First-principles data

Crystal; Symmetry; experiment; Functional; Result
PdRhIn2; Fm-3m; -; OFR2; cell volume per atom 16.7 Å^3/atom
α-V2O5; Pmmn; smallest direct gap = 2.3 eV (powder, diffuse reflectance); DFT-LDA; calculated smallest valence-to-conduction band gap at the same k-point 2.051 eV